{"compound": "Ti3TaNi2", "space_group": "Fmm2", "method": "HSEsol", "volume [Å³/atom]": 14.3}
{"compound": "La2SbSe", "space_group": "R-3m", "method": "r2SCAN", "volume [Å³/atom]": 31.8}
{"compound": "Ga3YN4", "space_group": "I-42m", "method": "r2SCAN+D3(BJ)", "volume [Å³/atom]": 12.7}
{"compound": "Ga5SbAs4", "space_group": "I-4m2", "method": "PET-MAD-S 1.6 (machine-learned potential)", "elastic constant C44 [GPa]": 49.69, "Poisson's ratio (Hill average)": 0.235, "Vickers hardness (empirical estimate) [GPa]": 5.806, "longitudinal speed of sound in a polycrystal [km/s]": 4.564, "transverse speed of sound in a polycrystal [km/s]": 2.685, "elastic Debye temperature [K]": 307.3}
{"compound": "4H-SiC", "space_group": "P63mc", "method": "QSGW", "calculated smallest direct gap [eV]": 4.744, "experimental value": "SiC (3C, F-43m): smallest direct gap 5.8 eV (X5v-X1c critical point transition, assigned with band calculation, reflectivity)"}
{"compound": "Pt4SeS3", "space_group": "I-42m", "method": "r2SCAN", "volume [Å³/atom]": 19.4}
{"compound": "L21 Cu2MnSb", "method": "HSE06", "density of states within about 0.2 eV of the Fermi level [states/eV per atom]": 0.363, "spin polarisation near the Fermi level [%]": -31.61, "largest spin moment on one atom [μB]": 4.423}
{"compound": "Nb2Ca2O7", "space_group": "C2/m", "method": "PBEsol", "remark": "doubtful", "mean electron effective mass [m_e]": 2.37}
{"compound": "NbIn2LiO6", "space_group": "R3", "method": "PBEsol", "remark": "without LO-TO splitting", "highest zone-center phonon frequency [cm-1]": 719}
{"compound": "AgKSiF6", "space_group": "P312", "method": "PBEsol", "mean electronic relative permittivity": 2.016, "long-wavelength refractive index (mean over directions)": 1.420, "birefringence (extraordinary less ordinary index)": -0.059}
{"compound": "Be2SSe", "space_group": "I-42d", "system": "at 8 GPa", "method": "PBEsol+D3(BJ)-ATM", "mean electronic relative permittivity": 5.905, "long-wavelength refractive index (mean over directions)": 2.430, "birefringence (extraordinary less ordinary index)": 0.001}
{"compound": "HgZnMgO3", "space_group": "P2/m", "method": "CAM-B3LYP+SOC", "transverse speed of sound in a polycrystal [km/s]": 2.097, "elastic Debye temperature [K]": 308.4}
{"compound": "Pd5Sn", "space_group": "C2", "method": "PET-OMAD-S (machine-learned potential)", "shear modulus (Hill average) [GPa]": 54.03, "Young's modulus (Hill average) [GPa]": 148.3, "Poisson's ratio (Hill average)": 0.373, "longitudinal speed of sound in a polycrystal [km/s]": 4.748, "transverse speed of sound in a polycrystal [km/s]": 2.140, "elastic Debye temperature [K]": 289.6}
{"compound": "GaInCu2S4", "space_group": "I-4", "method": "r2SCAN", "bulk modulus [GPa]": 79}
{"compound": "ZnCaBaAs2", "space_group": "Cmc21", "method": "MACE-MPA-0+D3(BJ) (machine-learned potential)", "elastic Debye temperature [K]": 271.4}
{"compound": "SnAuPdZr", "space_group": "F-43m", "method": "HSE12s", "bulk modulus [GPa]": 144}
{"compound": "PtRu", "space_group": "Pmma", "method": "HSE06", "volume [Å³/atom]": 14.2}
{"compound": "PbSnO3", "space_group": "Pnma", "method": "PBEsol", "volume [Å³/atom]": 13.5, "experimental value": "PbSnO3 (Fd-3m): volume 15.39 Å³/atom (diffraction)"}
{"compound": "PtCa3O4", "space_group": "I4/mmm", "method": "HSE06", "calculated band gap [eV]": 3.28}
{"compound": "CrYF6", "space_group": "R-3", "system": "at the lattice parameters of BiCrF6", "method": "PET-OMat-S (machine-learned potential)", "remark": "doubtful: it relaxed to a cell whose proportions differ from the given one's by over 8%; without LO-TO splitting", "highest zone-center phonon frequency [cm-1]": 601}
{"compound": "IrDySi3", "space_group": "I4mm", "system": "under uniaxial strain of +1% in the [100] direction", "method": "PBEsol", "net magnetic moment [μB/atom]": 0.92}
{"compound": "CoCuAl2", "space_group": "Imm2", "method": "MACE-MPA-0 (machine-learned potential)", "remark": "doubtful: it relaxed to a cell whose proportions differ from the given one's by over 8%", "lowest optical phonon at the zone centre (negative if imaginary) [cm⁻¹]": 139.0}
{"compound": "TiNbSiGe3", "space_group": "C2", "method": "MS0", "density of states within about 0.2 eV of the Fermi level [states/eV per atom]": 0.323}
{"compound": "LiSr2CuSb2", "space_group": "P-6m2", "method": "PET-MAD-S 1.6 (machine-learned potential)", "remark": "without LO-TO splitting", "highest zone-center phonon frequency [cm-1]": 398}
{"compound": "MgCd3SeTe3", "space_group": "R3m", "method": "vdW-DF2", "formation energy [eV/atom]": -0.65}
{"compound": "Pd2Au5Ni", "space_group": "C222", "method": "PBEsol", "density of states within about 0.4 eV of the Fermi level [states/eV per atom]": 0.863, "shear modulus (Hill average) [GPa]": 45.10, "Young's modulus (Hill average) [GPa]": 125.2, "highest zone-centre vibration of the computed cell [cm⁻¹]": 202.6, "energy of mixing from Ni3Pd and Au3Pd in the I4/mmm structure [meV/atom]": 46.33, "Poisson's ratio (Hill average)": 0.389}
{"compound": "Zn5Ni4Ir", "space_group": "P4/mmm", "method": "PBEsol", "bulk modulus [GPa]": 183}
{"compound": "In5P4Sb", "space_group": "I-4", "method": "PET-OMat-S (machine-learned potential)", "remark": "without LO-TO splitting", "highest zone-center phonon frequency [cm-1]": 315}
{"compound": "GaAgY2", "space_group": "Amm2", "method": "PBEsol", "bulk modulus [GPa]": 69}
{"compound": "Mg2AgInSe4", "space_group": "I-42m", "system": "at 3 GPa", "method": "PBEsol", "remark": "doubtful", "mean electronic relative permittivity": 6.655, "long-wavelength refractive index (mean over directions)": 2.580}
{"compound": "Cs2PtCl2Br2", "space_group": "Pmm2", "system": "-3% biaxial strain in the (001) plane", "method": "r2SCAN", "calculated smallest direct gap [eV]": 2.140}
{"compound": "PdTe2", "space_group": "Pnnm", "method": "r2SCAN", "density of states within about 0.2 eV of the Fermi level [states/eV per atom]": 0.518, "Drude plasma energy (mean over directions) [eV]": 4.120, "resistivity times mean free path, ρλ (mean over directions) [10⁻¹⁶ Ω m²]": 17.98, "experimental value": "PdTe2 (P-3m1): plasma energy 4.5 eV (roughly, in the basal plane, at a low temperature, from the optical conductivity's spectral weight, on a single crystal)"}